DFT results

compound & symmetry & system & functional & remark & result & measured \\
\hline
In3P2As & C222 & neutral In interstitial, 24-atom cell & r2SCAN meta-GGA & - & calculated HOMO-LUMO gap 0.000 eV & - \\
NbSSe & P-6m2 & V_{Nb}^× center (next to 6 S), 24-atom cell & vdW-DF-cx & - & electronic density of states near the Fermi level (within about 0.4 eV) 0.627 states/eV per atom & - \\
Sr5Si3 & I4/mcm & V_{Si}^× center (9-fold site), 32-atom cell & DFT (PBEsol) & - & average displacement of first-nearest-neighbor atoms away from the defect site -0.166 Å; largest displacement of a host atom 0.198 Å & - \\
Rb2Pt3S4 & Fmmm & - & DFT (PBE) & - & calculated largest gap near EF 1.434 eV; calculated HOMO-LUMO gap 1.434 eV & - \\
ordered Ta0.5Nb0.5C & P4/mmm & - & DFT-LDA & - & min. optical phonon freq. at Γ (imag. as negative) 187.1 1/cm & - \\
BiSbS3 & C2/m & nanosheet, 1 layer & PET-OMAD-S+D3(BJ) (machine-learned potential) & - & formation energy -0.3 eV/atom & - \\
GaCCl & P-3m1 & Cl_{C}^× center, 24-atom cell, from the pure elements & DFT-LDA & doubtful: it includes the strain energy of another functional's geometry & formation energy 0.1 eV & - \\
Y3TlZnAs2P2 & Cmm2 & - & DFT (PBE) & - & average volume per atom 31 Å^3/atom & - \\
Al2NP & P3m1 & Pb_{Al} center (3-fold site), 1 in 18 & DFT (PBE) & - & substitution energy 1.8 eV & - \\
TiV4Si3 & I4/mcm & (1 0 1) surface, 6.3 Å film & r2SCAN meta-GGA & - & electronic density of states near the Fermi level (within about 0.2 eV) 0.857 states/eV per atom & - \\
Si2As2O & Cmc2_1 & (0 1 0) surface, 6.3 Å film & DFT (PBEsol) & - & surface energy σ 0.2 J/m² & - \\
rhombohedral Fe2S3O12 & - & - & DFT (PBEsol) & - & a-axis lattice constant 8.281 Å; c-axis lattice parameter 22.38 Å & a = 8.232, c = 22.17 Å (X-ray powder diffraction) \\
ordered Cd0.5Hg0.5Br2 & C2/m & nanosheet, 1 layer & PBEsol+D3(BJ) & - & electron band mass 0.49 m_0 & - \\
KAgTe & P4/nmm & Te_{Ag}^× center, 24-atom cell & DFT-LDA & doubtful & total spin moment ms of the cell 0.091 μB; largest single-site spin moment (m_max) 0.028 μB & - \\
In2GaP2Sb & P3m1 & Fe_{Ga} center, 1 in 4 & PET-OMat-S (machine-learned potential) & - & substitution energy 1.2 eV & - \\
Ni2CuSn & Ama2 & - & PET-OMat-S (machine-learned potential) & - & GH 51.27 GPa; Young's modulus E in the Hill approximation 137.8 GPa; ν_VRH 0.344; polycrystalline longitudinal sound velocity 4.808 km s⁻¹; polycrystalline shear wave velocity 2.344 km s⁻¹; Debye temperature ΘD from the average sound velocity 330.6 K & - \\
Ga3As2Sb & Imm2 & (0 1 0) surface, 18.8 Å film & DFT (PBE) & - & calculated band-gap energy 0.4 eV & - \\
ScCd3 & P6_3/mmc & W_{Sc} center, 1 in 6 & MACE-MPA-0 (machine-learned potential) & - & substitution energy 3.6 eV & - \\
ZrSnSe2S2 & P2/m & - & MACE-MPA-0 (machine-learned potential) & doubtful: it includes the strain energy of another functional's geometry & formation energy -0.8 eV/atom & - \\
Cs (cesium) & P6_3/mmc & (0001) surface, 13.2 Å film & DFT (PBE) & - & calculated band-gap energy 0.0 eV & bulk Cs (bcc, Im-3m): band gap = 0 eV (a metal, no gap) \\
hexagonal close-packed rhenium & - & (11-20) surface, 4.1 Å film & DFT (PBEsol) & - & electronic density of states near the Fermi level (within about 0.2 eV) 1.208 states/eV per atom & - \\
ZrSiC2 & R3m & Al_{Si} center, 1 in 7 & r2SCAN meta-GGA & - & substitution energy 0.7 eV & - \\
ordered ZnIn0.5Al1.5O4 & P1 & V_{Al}^× center (site 3 of 3), 28-atom cell & PBE+D3(BJ) & - & total spin moment ms of the cell 3 μB; largest single-site spin moment (m_max) 0.530 μB & - \\
Hf3VSi4Ge4 & C222 & - & DFT (PBE) & doubtful: it includes the strain energy of another functional's geometry & formation energy -0.4 eV/atom & - \\